{"compound": "CsRbTiBr3I3", "space_group": "C2", "method": "rSCAN", "harmonic average of the effective mass of holes over crystal directions [mₑ]": 0.677}
{"compound": "CaWO3", "space_group": "Pm-3m", "method": "DFT (LDA)", "remark": "doubtful: it includes the strain energy of another functional's geometry", "formation enthalpy [eV/atom]": -2.67}
{"compound": "ScAlO3", "space_group": "P63/mmc", "measured": "ScAlO3 (Pnma): longitudinal speed of sound 9.25 km/s (polycrystal, bulk density 4.15 g/cm3); ScAlO3 (perovskite, Pnma): transverse speed of sound 5.72 km/s (isotropic aggregate)", "method": "DFT (LDA)", "single-crystal elastic constant C13 [GPa]": 157.8, "single-crystal elastic constant C33 [GPa]": 327.9, "single-crystal elastic constant C44 [GPa]": 142.6, "isotropic Poisson ratio (VRH)": 0.286, "v_L (polycrystal) [km/s]": 9.597, "shear sound speed (polycrystalline) [km/s]": 5.253}
{"compound": "Pb2NbRuO6", "space_group": "P4/mmm", "method": "SevenNet-l3i5 (machine-learned potential)", "remark": "without LO-TO splitting", "highest-frequency Γ mode without LO–TO splitting [cm^-1]": 693}
{"compound": "Mg", "space_group": "Fm-3m", "measured": "Mg (P63/mmc): volume 23.24 Å³/atom (diffraction)", "method": "DFT-PBE", "mean atomic volume [Å³/atom]": 23.0}
{"compound": "ordered ZnSe0.5S0.5", "space_group": "P-4m2", "system": "under biaxial strain of +1% in the (001) plane", "method": "Stillinger-Weber (force field)", "strain energy [meV per atom]": 1.335, "average of the two in-plane principal stresses (tension taken as positive) [GPa]": 0.986}
{"compound": "Ge2SeCTe5", "space_group": "P3m1", "method": "rVV10", "a [Å]": 4.064, "lattice constant c [Å]": 16.98, "D_calc [g/cc]": 5.977, "average nearest-neighbor distance [Å]": 2.794}
{"compound": "Hf2TiCN2", "space_group": "I4mm", "method": "PW91", "electronic density of states near the Fermi level (within about 0.2 eV) [states/eV per atom]": 0.316}
{"compound": "TiSiC2", "space_group": "R3m", "system": "under biaxial strain of -1% in the (0001) plane", "method": "DFT-PBEsol", "static ε_r": 20.1}
{"compound": "ordered Si0.25Ge1.75Mo", "space_group": "Pm", "system": "under biaxial strain of +3% in the (001) plane", "method": "DFT-r2SCAN", "a [Å]": 6.510, "b lattice parameter [Å]": 3.543, "lattice constant c [Å]": 8.446, "D_calc [g/cc]": 7.845, "average nearest-neighbor distance [Å]": 2.610, "shortest center-to-vertex distance in the Mo coordination polyhedron [Å]": 2.543}
{"compound": "TiAg", "space_group": "P4/nmm", "system": "on the lattice of TiCd", "method": "DFT-PBEsol", "ρλ along the c-axis [10⁻¹⁶ Ω m²]": 14.60}
{"compound": "ordered Hf0.5Zr0.5TiNbN3", "space_group": "P3m1", "system": "under biaxial strain of +2.4% in the (0001) plane", "method": "MACE-MPA-0 (machine-learned potential)", "strain energy [meV per atom]": 13.50, "average of the two in-plane principal stresses (tension taken as positive) [GPa]": 8.264}
{"compound": "Pb3Ti2SnO9", "space_group": "Cm", "method": "DFT-PBE", "shortest center-to-vertex distance in the Ti coordination polyhedron [Å]": 1.735, "longest Ti bond length in the first coordination shell [Å]": 1.740}
{"compound": "GaAl3N4", "space_group": "Pm", "system": "+0.75% biaxial strain in the (001) plane", "method": "DFT-PBEsol", "longest Ga bond length in the first coordination shell [Å]": 1.967, "strain perpendicular to the (001) plane [%]": -0.472}
{"compound": "K4ZnP2", "space_group": "R-3m", "system": "under biaxial strain of +1% in the (0001) plane", "method": "RPBE", "theoretical E_g (direct) [eV]": 1.173}
{"compound": "Cs6ZnSnS6", "space_group": "Cm", "method": "HSE06@PBE", "theoretical E_g (direct) [eV]": 3.068}
{"compound": "wurtzite MgTe", "space_group": "P63mc", "method": "PET-OMAD-S+D3(BJ) (machine-learned potential)", "remark": "without LO-TO splitting", "highest-frequency Γ mode without LO–TO splitting [cm^-1]": 271}
{"compound": "Mo2CoNiSi2", "space_group": "R-3m", "system": "under biaxial strain of +2% in the (0001) plane", "method": "DFT-PBEsol", "strain perpendicular to the (0001) plane [%]": -2.070}
{"compound": "ordered Ge0.125Si0.875", "space_group": "Amm2", "system": "uniaxially strained by +1% along [001]", "method": "DFT-PBEsol", "lowest optical phonon frequency at Γ (imaginary shown as negative) [cm^-1]": 83.01}
{"compound": "ordered Mg0.5Zn0.5O", "space_group": "Pc", "method": "DFT-PBEsol", "shortest Zn–X distance (X any atom) [Å]": 1.969}
{"compound": "SrCaTiMnO6", "space_group": "Pmmm", "system": "-0.75% biaxial strain in the (001) plane", "method": "DFT-PBEsol", "magnetic moment [μB per atom]": 0.30}
{"compound": "Ti4Co5Pt", "space_group": "P4/mmm", "system": "under biaxial strain of +3% in the (001) plane", "method": "DFT-PBEsol", "electronic density of states near the Fermi level (within about 0.2 eV) [states/eV per atom]": 1.072}
{"compound": "AlVO4", "space_group": "P-421m", "method": "PBE0", "theoretical bandgap [eV]": 2.85}
{"compound": "ZnAuGaO4", "space_group": "R3m", "method": "DFT-PBEsol", "formation enthalpy [eV/atom]": -1.03}
{"compound": "PtSSe", "system": "two-dimensional crystal, ε_biax = +1.5% in plane", "method": "GFN1-xTB (tight binding)", "theoretical E_g (direct) [eV]": 1.276}
{"compound": "ReW2S3Se3", "system": "two-dimensional crystal", "method": "rVV10", "electronic density of states near the Fermi level (within about 0.2 eV) [states/eV per atom]": 0.709}
{"compound": "Li7Mn4RhO12", "space_group": "C2", "method": "DFT-PBEsol", "mean atomic volume [Å³/atom]": 8.6}
{"compound": "alpha-MnTe", "system": "under biaxial strain of -1% in the (0001) plane", "measured": "unstrained MnTe (P63/mmc): volume 25.70 Å³/atom (300 K, diffraction)", "method": "PET-OMat-S (machine-learned potential)", "remark": "doubtful: it relaxed to a cell whose proportions differ from the given one's by over 8%", "mean atomic volume [Å³/atom]": 23.1}
{"compound": "CaLaSn6", "space_group": "P4/mmm", "system": "under biaxial strain of -2% in the (110) plane", "method": "PET-OMAD-S (machine-learned potential)", "mean atomic volume [Å³/atom]": 25.6}
{"compound": "Sr2TiPbO6", "space_group": "Fm-3m", "method": "MACE-MPA-0 (machine-learned potential)", "formation enthalpy [eV/atom]": -2.52}
{"compound": "wurtzite ZnS", "space_group": "P63mc", "measured": "volume 19.81 Å³/atom (diffraction)", "method": "DFT-PBE", "mean atomic volume [Å³/atom]": 20.2}
{"compound": "WAsI", "space_group": "Pm", "system": "under biaxial strain of -3% in the (001) plane", "method": "rev-vdW-DF2", "electronic density of states near the Fermi level (within about 0.4 eV) [states/eV per atom]": 0.512, "strain energy [meV per atom]": 21.31, "average of the two in-plane principal stresses (tension taken as positive) [GPa]": -5.234}